Simulation summary

tetragonal LaTaN2O (space group P4mm); SevenNet-l3i5+D3(BJ) (machine-learned potential); elastic constant C44: 53.85 GPa; Poisson's ratio (Hill average): 0.295
orthorhombic BeMg2SSe2 (space group Imm2); PET-OMAD-S (machine-learned potential); shear modulus (Hill average): 20.54 GPa; Young's modulus (Hill average): 55.10 GPa; Poisson's ratio (Hill average): 0.341; longitudinal speed of sound in a polycrystal: 5.184 km/s; transverse speed of sound in a polycrystal: 2.544 km/s; elastic Debye temperature: 305.4 K
triclinic C6H11NO2 (space group P-1), +1% uniaxial strain parallel to [010]; r2SCAN+D3(BJ); lattice constant a: 5.046 Å; lattice constant b: 6.402 Å; lattice constant c: 10.78 Å; density: 1.410 g/cm³; mean distance to the nearest neighbour: 1.106 Å; shortest distance from O to its first shell of neighbours: 1.257 Å; vs lab value: C6H11NO2 (P-1): a = 5.123, b = 6.374, c = 10.931 Å (293 K, X-ray diffraction, on the paper's own axes)
Ni12SnSi3 (space group P4/mmm); DFT-PBEsol (remark: without LO-TO splitting); top optical phonon: 337 cm-1
trigonal CoNi2In3 (space group P-3m1); vdW-DF-cx+SOC; computed band gap: 0.0 eV
TiMn2Te6 (space group P-3m1); DFT-HSE06; computed band gap: 0.0 eV
rhombohedral SmScP2 (space group R-3m); DFT-r2SCAN; computed band gap: 0.0 eV
ZrVMoN3 (space group I4mm); SCAN (remark: doubtful: a missing or small moment may come from starting with too little spin, or none); density of states within about 0.2 eV of the Fermi level: 0.416 states/eV per atom
Ir3Co13 (space group Cmm2); MACE-MPA-0 (machine-learned potential); lowest optical phonon at the zone centre (negative if imaginary): 82.98 cm⁻¹
LiAlS2 (space group R3m); DFT-HSE06; energy of formation: -1.3 eV/atom
tetragonal Sr2FeIr4Ge3 (space group P-4m2); DFT-r2SCAN; energy of formation: -0.6 eV/atom
triclinic C20H17N3O3 (space group P1); HSE06+D3 (remark: doubtful); hole mass (harmonic mean over directions): 7.764 m_e